First-principles data

At the PET-OMat-S (machine-learned potential) level, SrCu2O2 [I41/amd, #141] (-2% biaxial strain in the (110) plane) shows a mean atomic volume of 15 Å³ per atom. At the optB88-vdW level, Heusler LiAg2In shows a bulk modulus B of 63 GPa. At the DFT-PBE level, BaSnZr2O6 [Pmm2] shows a mass density of 5.894 g/cm³, a mean NN distance of 2.168 Å, a lattice constant a of 4.196 Å, a cell length b of 8.395 Å, a cell parameter along the c axis of 4.275 Å and an average distance from the Ba site to its 8 nearest neighbors of 2.883 Å. According to PET-OMat-S (machine-learned potential), Sr2NbPbO6 [P4/mmm, #123] (at 12 GPa) has a mean atomic volume of 14 Å³ per atom. According to PET-OMat-S (machine-learned potential), Y2Ni2BiSb [R3m] has a mean atomic volume of 22 Å³ per atom. According to MACE-MPA-0 (machine-learned potential), MoCoAl2 [P4/mmm, #123] has a C44 of 102.0 GPa, a Voigt-Reuss-Hill Poisson ratio ν_VRH of 0.326, a v_L (polycrystal) of 6.335 km/s, a shear sound speed (polycrystalline) of 3.222 km/s and a Θ_D (elastic) of 453.9 K. According to DFT-PBEsol, InGa2AlO6 [R3, #146] (R3 order with 77% unlike pairs) (remark: doubtful: it includes the strain energy of another functional's geometry) has a ΔE relative to the R3 ordered structure (54% unlike pairs) of 12.69 meV/atom. At the DFT-PBE level, lithium tetrafluoroantimonate [R-3m, #166] (remark: doubtful) shows a m_h* (harmonic average over directions) of 6.475 m_0. At the PBE+U level, Mg2CrPO6 [Cmcm] shows an E_f of -2.7 eV per atom. At the optB88-vdW level, TiMoS4 [P-6m2, #187] (-1.5% uniaxial strain along [1-100], other dimensions held) (remark: doubtful) shows a density of states within about 0.2 eV of the Fermi energy of 0.167 states/eV per atom. When unstrained BN (hexagonal, AA' stacking, P63/mmc) is measured, the highest zone-centre phonon is 1367 cm⁻¹ (infrared spectroscopy). According to DFT-PBEsol, w-boron nitride [P63mc, #186] (+1.5% biaxial strain in the (0001) plane, other dimensions held) (remark: without LO-TO splitting) has a top zone-centre optical mode of 1099 cm-1. According to MACE-MPA-0+D3(BJ) (machine-learned potential), B2NAs [P-4m2, #115] (remark: doubtful: it relaxed to a cell whose proportions differ from the given one's by over 8%; without LO-TO splitting) has a top zone-centre optical mode of 786 cm-1.